Calculated properties

Compound & Space group & Case & Method & Remark & Result & measured \\
\hline
Ag1 Al2 Cu1 & Imm2 & - & PET-OMat-S (machine-learned potential) & without LO-TO splitting & highest phonon wavenumber at q = 0 (without LO–TO splitting) 318 cm-1 & - \\
Ba1 O6 Pb1 Zr2 & I4mm & - & HSE & - & theoretical energy gap 4.73 eV & - \\
Cd2 S1 Se1 & P$\bar{4}$m2 & - & GGA-PBE & doubtful & static k value 11.6 & - \\
SnSi3 & Pmma & +4.5% uniaxial strain along [010] & r²SCAN+rVV10 & doubtful: the k-mesh, or the interpolation on it, may be too coarse & electronic DOS in a window of about ±0.2 eV centered on the Fermi energy 0.146 states/eV per atom & - \\
willemite-II Si3N4 & I-43d & +0.75% uniaxial strain along [111] & GGA-PBEsol & - & theoretical energy gap 3.92 eV & unstrained Si3N4 (amorphous): band gap = 5.0 eV (approximate value) \\
Al1 N2 Y1 & P4/mmm & - & rSCAN & - & enthalpy of formation -1.21 eV/atom & - \\
Ga2 S1 Se1 & P$\bar{6}$m2 & at 3 GPa & GW (G0W0@PBEsol) & - & theoretical min. direct gap 2.151 eV & - \\
Ag1 O2 Sc1 & R$\bar{3}$m & - & PET-OMat-S (machine-learned potential) & - & softest optical mode frequency at q = 0 (negative if unstable) -50.09 cm-1 & - \\
Co7 Fe8 Ni1 & P4/mmm & - & r²SCAN+rVV10 & - & magnetic moment 2.33 Bohr magnetons per atom & - \\
Mg1 O6 Sn3 Zn2 & Pm & (001) plane strained biaxially by -1.5% & MACE-MPA-0+D3(BJ) (machine-learned potential) & - & energy relative to the unstrained structure 2.176 meV atom⁻¹; half-trace of the in-plane stress tensor (compression negative) -1.526 GPa & - \\
nickel monosilicide (NiSi) & Pmmn & at 8 GPa & r²SCAN & - & theoretical energy gap 0.00 eV & NiSi (Pnma) at ambient pressure: band gap = 0 eV (a metal, no gap) \\
Ge7 Pb1 & P3m1 & - & PET-OMat-S (machine-learned potential) & - & Voigt–Reuss–Hill shear modulus 28.34 GPa; modulus of elasticity (Hill average) 70.96 GPa; C$_{11}$ 86.52 GPa; C$_{12}$ 28.24 GPa; C$_{13}$ 25.13 GPa; C$_{33}$ 99.75 GPa & - \\
Hf1 O4 Sn1 & Cmmm & under uniaxial strain of -1% in the [010] direction & GGA-PBEsol & - & distance from O to its farthest first-shell neighbor 2.074 angstrom; mean strain normal to the load axis 0.120 % & - \\
diamond (carbon) & - & - & GGA-PBEsol & - & Voigt–Reuss–Hill shear modulus 527.5 GPa; modulus of elasticity (Hill average) 1139 GPa; C$_{11}$ 1071 GPa; C$_{12}$ 141.1 GPa; C$_{44}$ 573.8 GPa & shear modulus = 535 GPa (diamond), Young's modulus = 1100 GPa (diamond, approximate value), C11 = 1076 GPa (diamond, single crystal, 293 K, ultrasonic), C12 = 125 GPa (cubic, single crystal), C44 = 576 GPa (cubic, single crystal) \\
CdHg5Te6 & P1 & - & GGA-PBEsol & - & atomic volume 30.0 Å3/atom & - \\
Mo1 Se8 W3 & Imm2 & (001)-plane biaxial strain: +1%, cell clamped out of plane & GFN1-xTB (tight binding) & - & harmonic mean of the directional hole effective masses 1.166 m_0 & - \\
W6Mo & Fmmm & - & PET-OMat-S (machine-learned potential) & - & K$_{0}$ 287 GPa & - \\
Ba2SrTi3O9 & Cmmm & -1% biaxial strain in the (001) plane & SevenNet-l3i5 (machine-learned potential) & - & energy relative to the unstrained structure 2.529 meV atom⁻¹; half-trace of the in-plane stress tensor (compression negative) -3.210 GPa & - \\
Ru2Nb3N5 & R-3m & at 6 GPa & GGA-PBE & - & a 3.192 angstrom; lattice constant c 34.71 angstrom; crystallographic density D$_{x}$ 8.959 g/cc; mean nearest-neighbour (NN) spacing 2.145 angstrom; shortest center-to-vertex distance in the N coordination polyhedron 2.075 angstrom; distance from N to its farthest first-shell neighbor 2.232 angstrom & - \\
BaSr2MgSn2O8 & P-3m1 & - & GGA-PBE & - & softest optical mode frequency at q = 0 (negative if unstable) -139.4 cm-1 & - \\
Sn3PbO4 & - & sheet, -0.8% uniaxial strain in its plane, at right angles to a shortest lattice vector & HSE06@PBE & - & theoretical min. direct gap 3.800 eV & - \\
zirconium silicon selenide (ZrSiSe) & P4/nmm & - & GGA-PBE & - & crystallographic density D$_{x}$ 5.827 g/cc; mean nearest-neighbour (NN) spacing 2.694 angstrom; a 3.611 angstrom; lattice constant c 8.667 angstrom; mean Se-site bond distance (CN = 5) 2.869 angstrom & density = 5.98 g/cm³ (tetragonal, X-ray density), a = 3.63 Å (tetragonal) \\
rock-salt AgCl & Fm-3m & started as rocksalt & r²SCAN & doubtful: it includes the strain energy of another functional's geometry & enthalpy of formation -0.62 eV/atom & formation enthalpy = -127 kJ/mol (298.15 K) \\
alpha-Al2O3 & R-3c & -3.6% biaxial strain in the (0001) plane, other dimensions held & GGA-PBEsol & - & harmonic mean of the directional hole effective masses 1.177 m_0 & - \\